compound  symmetry  case  theory  remark  result  observed
cubic potassium tantalum oxide (KTaO3)  Pm-3m, #221  +1% (001) biaxial strain  PBE0  -  theoretical E_g (direct) 4.756 eV  unstrained KTaO3 (Pm-3m): smallest direct gap 4.15 eV (295 K, spectroscopic ellipsometry)
alpha-platinic oxide  P-3m1, #164  -  PBE+D3(BJ)  -  V/N 11.8 Å³/atom  -
thenardite (anhydrous sodium sulfate)  -  -  LDA  doubtful: it includes the strain energy of another functional's geometry  ΔE_f -2.12 eV per atom  formation enthalpy -1384.5 kJ/mol (298 K)
Bi2 Mn1 S4  -  nanosheet  r2SCAN  -  valence band maximum below the vacuum level 5.92 eV  -